GFN1-xTB (tight binding) predicts that rhombohedral bismuth selenide (+1.6% equibiaxial strain in (0001), other strain components zero) (remark: without LO-TO splitting) has a top optical phonon of 204 cm⁻¹. Experimentally, Bi2Se3 (R-3m) has a highest zone-centre phonon of 178 cm⁻¹ (at 4 K, by Raman scattering, on a single crystal).
rev-vdW-DF2 predicts that 3R-tantalum disulfide (remark: without LO-TO splitting) has a top optical phonon of 392 cm⁻¹. Experiment gives TaS2 (2H, P63/mmc) a highest zone-centre phonon of 400 cm⁻¹ (Raman spectroscopy).
PET-OMat-S (machine-learned potential) gives ordered Mg0.75Zn0.25O (Pm-3m, No. 221) (+1% (001) biaxial strain) (remark: without LO-TO splitting) a top optical phonon of 513 cm⁻¹.
DFT-PBEsol predicts that TiO2 (Pnma) (-4.5% biaxial strain in the (001) plane) (remark: without LO-TO splitting) has a top optical phonon of 1014 cm⁻¹. As measured, unstrained TiO2 (rutile, P42/mnm) has a highest zone-centre phonon of 826 cm⁻¹ (Raman-active B2g mode).
rigid-ion Morse (force field) gives O6SnSr2Zr (Pmm2, No. 25) (remark: doubtful; without LO-TO splitting) a top optical phonon of 918 cm⁻¹.
PET-OMAD-S (machine-learned potential) predicts that PbSeSnTe (R3m, No. 160) (at 3 GPa) (remark: without LO-TO splitting) has a top optical phonon of 131 cm⁻¹.
PET-OMat-S (machine-learned potential) predicts that ordered K0.5Li0.5S (P3m1, No. 156) (remark: without LO-TO splitting) has a top optical phonon of 455 cm⁻¹.
PBE+D3(BJ) predicts that Li3LaBi2 (P-3m1) (+2% biaxial strain in the (0001) plane, other dimensions held) (remark: without LO-TO splitting) has a top optical phonon of 372 cm⁻¹.
DFT-PBE predicts that CuAu-I ordered InGaAs2 (P-4m2) (+1.5% biaxial strain in the (001) plane, other dimensions held) (remark: without LO-TO splitting) has a top optical phonon of 213 cm⁻¹.
PET-OMat-S+D3(BJ) (machine-learned potential) predicts that ordered HgS0.25Se0.25Te0.5 (P-42m, No. 111) (remark: without LO-TO splitting) has a top optical phonon of 220 cm⁻¹.
DFT (LDA) gives cubic strontium titanate (Pm-3m, No. 221) (ε = -4.5% along [111], all other strain components zero) (remark: without LO-TO splitting) a top optical phonon of 632 cm⁻¹. As measured, unstrained SrTiO3 (cubic perovskite, Pm-3m) has a highest zone-centre phonon of 546.1 cm⁻¹ (single crystal, 300 K, FTIR reflectivity).
SevenNet-l3i5 (machine-learned potential) gives Cu4Ga2O7 (P63/mmc, No. 194) (remark: without LO-TO splitting) a top optical phonon of 618 cm⁻¹.
DFT-PBE predicts that Ge11Si (Cm, No. 8) (remark: without LO-TO splitting) has a top optical phonon of 364 cm⁻¹.
MACE-MPA-0 (machine-learned potential) predicts that double perovskite O6Sr2TeZn (I4/m, No. 87) (remark: without LO-TO splitting) has a top optical phonon of 688 cm⁻¹.
DFT-PBEsol predicts that BaSrZr2O6 (Fm-3m) (on the lattice of BaCaZr2O6) (remark: without LO-TO splitting) has a top optical phonon of 837 cm⁻¹.
DFT-PBEsol predicts that marcasite-type RuP2 (Pnnm) (+3% uniaxial strain along [100], other dimensions held) (remark: without LO-TO splitting) has a top optical phonon of 490 cm⁻¹.